Calculated properties

When YbBrCl [#62] is calculated with DFT-r2SCAN, the ε∞ (r2SCAN) is 4.46.
We ran DFT-r2SCAN on marcasite-type FeP2 [Pnnm] and found that its ε∞ (r2SCAN) is 18.36.
We ran DFT-r2SCAN on α-barium aluminum pentafluoride and found that its ε∞ (r2SCAN) is 2.21.
We ran DFT-r2SCAN on Cs2AgLaCl6 [#225] and found that its ε∞ (r2SCAN) is 2.99.
When Rb2NaTaS4 [#5] is calculated with DFT-r2SCAN, the ε∞ (r2SCAN) is 3.30.
When NaAlSiS4 [I-4] is calculated with DFT-r2SCAN, the ε∞ (r2SCAN) is 3.95.
When tricalcium diarsenide [#164] is calculated with DFT-r2SCAN, the ε∞ (r2SCAN) is 6.99.
When BaCd2P2 [#164] is calculated with DFT-r2SCAN, the ε∞ (r2SCAN) is 10.13.
We ran DFT-r2SCAN on Li2BeH4 [I41/a] and found that its ε∞ (r2SCAN) is 2.67.
We ran DFT-r2SCAN on RbAgHgTe2 [#119] and found that its ε∞ (r2SCAN) is 8.19.
We ran DFT-r2SCAN on Ag2Mg2TeO6 [#12] and found that its ε∞ (r2SCAN) is 3.65.
We ran DFT-r2SCAN on Cs2TlAlH6 [#225] and found that its ε∞ (r2SCAN) is 5.27.
We ran DFT-r2SCAN on GaAlP2 [P63mc] and found that its ε∞ (r2SCAN) is 8.39.
We ran DFT-r2SCAN on pyrochlore potassium metatantalate and found that its ε∞ (r2SCAN) is 4.04. In experiments on KTaO3 (Pm-3m), the electronic permittivity is 4.3 (single crystal, infrared reflectivity).
When NaHPO3F [#9] is calculated with DFT-r2SCAN, the ε∞ (r2SCAN) is 2.05.
We ran DFT-r2SCAN on lithium scandium oxide [#141] and found that its ε∞ (r2SCAN) is 3.94.